Calculated properties

crystal & space group & case & method & calculated bandgap energy [eV] & expt. \\
\hline
ordered CsCdBr$_{0.5}$Cl$_{2.5}$ & No. 8 & - & evGW0@r2SCAN & 5.65 & - \\
GaTi$_{5}$ & No. 65 & under uniaxial strain of +2% in the [001] direction & HISS & 0.00 & - \\
kesterite-type Cu$_{2}$GeTe$_{4}$Zn & - & under uniaxial strain of +1% in the [100] direction & DFT-PBEsol & 0.00 & - \\
As$_{2}$B$_{2}$Ga$_{2}$PSb & No. 3 & - & TPSSh & 0.43 & - \\
GaSeI & C2/m & - & HSE06+D3(BJ) & 1.88 & - \\
CGe$_{2}$PbSi$_{2}$ & No. 156 & +3% (11-20) biaxial strain, out-of-plane dimension fixed & PBEsol+D3(BJ) & 0.00 & - \\
ordered Cd$_{0.8}$Mg$_{0.2}$Te & No. 166 & - & hybrid DFT (HSE06) & 0.00 & - \\
MgZnTe2 & P-4m2 & -0.75% biaxial strain in the (001) plane & DFT (LDA) & 1.65 & - \\
BeMgP$_{4}$Sn$_{2}$ & No. 121 & lattice parameters set to BeMgSn$_{2}$As$_{4}$ values & SCAN & 0.68 & - \\
CuPS$_{3}$ & No. 136 & at a pressure of 2 GPa & hybrid DFT (HSE06) & 2.27 & CuPS3 (P42/mnm) at ambient pressure: band gap = 2.2 eV (298 K, UV-vis diffuse reflectance) \\
AsI$_{5}$Sn$_{4}$ & No. 12 & - & hybrid DFT (HSE06) & 0.67 & - \\
ordered Ga$_{0.25}$Al$_{0.75}$P$_{0.5}$Sb$_{0.5}$ & No. 115 & - & DFT (LDA) & 0.79 & - \\
B3 aluminum phosphide & - & (111) plane strained biaxially by +3% & WC & 1.25 & unstrained AlP (zincblende, F-43m): band gap = 2.45 eV (298 K, indirect) \\
BiLaLi$_{2}$S$_{4}$ & No. 10 & - & DFT-PBEsol & 1.62 & - \\
CdMg$_{2}$O$_{6}$Zn$_{3}$ & No. 156 & - & DD-RSH-CAM & 4.46 & - \\
ordered In$_{0.4}$Al$_{0.6}$P & No. 166 & - & hybrid DFT (HSE06) & 0.00 & - \\